Simulation summary

Q: What does MACE-MPA-0 (machine-learned potential) give for Al<sub>4</sub>ScInN<sub>6</sub> (space group Cm, No. 8)?
A: The compression modulus is 157 GPa.

Task: estimate the PET-OMat-S (machine-learned potential) result for simple cubic antimony.
Answer: compression modulus 38 GPa
In experiments on Sb (R-3m), the bulk modulus is 38.3 GPa (298 K, isothermal).

Task: estimate the PET-OMAD-S (machine-learned potential) result for HfScTi2Si4 (space group Pm).
Answer: compression modulus 134 GPa

Q: What does PET-MAD-S 1.6 (machine-learned potential) give for Heusler TiAlRu2 (space group Fm-3m)?
A: The compression modulus is 191 GPa.

Task: estimate the PBE+D3(BJ) result for TiSe2 (space group P-3m1) (on the lattice of HfSe2).
Answer: compression modulus 14 GPa

Q: What does SevenNet-l3i5 (machine-learned potential) give for Pt<sub>3</sub>Pd<sub>3</sub>CoMn (space group Pmm2, No. 25)?
A: The compression modulus is 190 GPa.

Q: What does SevenNet-0 (machine-learned potential) give for PdYCd (space group P-62m, No. 189)?
A: The compression modulus is 77 GPa.

Q: What does PBE+D3(BJ) give for AgLiTe (space group F-43m, No. 216)?
A: The compression modulus is 45 GPa.

Q: What does EAM (force field) give for NiCoPd<sub>2</sub> (space group P-6m2, No. 187)?
A: The compression modulus is 164 GPa.

Task: estimate the DFT (PBEsol) result for B1 cadmium sulphide.
Answer: compression modulus 87 GPa
In the lab, CdS (greenockite, P63mc) shows a bulk modulus of 62.7 GPa (single crystal, 298 K, adiabatic).

Task: estimate the SevenNet-l3i5 (machine-learned potential) result for GeTiO3 (space group Pm-3m).
Answer: compression modulus 200 GPa

Q: What does PET-OMat-S (machine-learned potential) give for L12 TiPd3 (space group Pm-3m)?
A: The compression modulus is 168 GPa.

Q: What does SevenNet-l3i5 (machine-learned potential) give for Al<sub>8</sub>Co<sub>3</sub>Ir<sub>5</sub> (space group Pmmm, No. 47)?
A: The compression modulus is 215 GPa.

Q: What does r2SCAN meta-GGA give for 4H-carbon?
A: The compression modulus is 451 GPa.
Experimentally, C (diamond, Fd-3m) has a bulk modulus of 442 GPa (ultrasonic measurement).

Q: What does PET-OMAD-S+D3(BJ) (machine-learned potential) give for InBNP (space group P3m1, No. 156) (at 5 GPa)?
A: The compression modulus is 163 GPa.

Q: What does DFT (PBEsol) give for thallium(I) chloride (space group Fm-3m, No. 225)?
A: The compression modulus is 24 GPa.
In the lab, TlCl (cubic, Pm-3m) shows a bulk modulus of 23.56 GPa.

Task: estimate the Stillinger-Weber (force field) result for ordered Cd<sub>0.5</sub>Hg<sub>0.5</sub>Se (space group R3m, No. 160).
Answer: compression modulus 53 GPa

Q: What does PET-OMat-S (machine-learned potential) give for ordered Ta<sub>0.5</sub>Nb<sub>0.5</sub>N (space group P-6m2, No. 187)?
A: The compression modulus is 338 GPa.

Q: What does MEAM (force field) give for CoFe<sub>5</sub>Mn (space group Cm, No. 8)?
A: The compression modulus is 175 GPa.

Task: estimate the DFT (PBE) result for yttrium monophosphide (space group Fm-3m, No. 225).
Answer: compression modulus 86 GPa

Q: What does r2SCAN+rVV10 give for TiZrSr<sub>2</sub>O<sub>6</sub> (space group P4/mmm, No. 123)?
A: The compression modulus is 180 GPa.

Task: estimate the DFT (PBE) result for Sc<sub>5</sub>InN<sub>6</sub> (space group R32, No. 155).
Answer: compression modulus 155 GPa

Task: estimate the PET-OMat-S (machine-learned potential) result for TaSi<sub>3</sub>Ge<sub>4</sub> (space group P-43m, No. 215).
Answer: compression modulus 68 GPa

Task: estimate the DFT (PBEsol) result for GaLuO<sub>3</sub> (space group Cm, No. 8).
Answer: compression modulus 41 GPa